r²SCAN run on Li2O (Fm-3m) finished: melting temperature = 1583 K; vs measured: melting point 1427 °C (antifluorite)
r²SCAN run on MoRe2O9 (No. 139), ordered, space group I4/mmm, 56% unlike pairs (remark: doubtful: it includes the strain energy of another functional's geometry) finished: E_form = -1.80 eV per atom
GGA-PBEsol run on YCaBaAsO6 (No. 216) (remark: doubtful) finished: conduction-band effective mass = 0.41 m0
PET-OMAD-S (machine-learned potential) run on Mg5ZnS5Se (P2) finished: E_form = -1.28 eV per atom
DFT-LDA run on Al3As2Sb (No. 156) finished: shear sound speed (polycrystalline) = 3.091 km s⁻¹, Debye temperature ΘD from the average sound velocity = 353.1 K
HSE run on ordered SnS0.5Se0.5, two-dimensional structure, using the Ge2SSe cell parameters finished: IP = 4.51 eV
GGA-PBEsol run on ordered Si0.5Ge0.5 (No. 194) finished: average volume per atom = 17.6 Å³ per atom
GGA-PBEsol run on NiAs-type nickel antimonide, biaxially strained by -1% in the (0001) plane finished: average volume per atom = 16.7 Å³ per atom; vs measured: unstrained NiSb (P63/mmc): volume 17.22 Å³/atom (diffraction)
PET-OMat-S (machine-learned potential) run on MoSTe (F-43m) finished: K0 = 64 GPa
GGA-PBEsol run on TaCuS3 (No. 62) finished: first-shell Ta bond distance (max.) = 2.754 Å
GGA-PBE run on TiScH4 (No. 166) finished: average volume per atom = 8.0 Å³ per atom
GGA-PBE run on ordered InP0.2As0.8 (No. 119), +4.5% biaxial (001) strain at constant perpendicular cell length finished: computed electronic band gap = 0.00 eV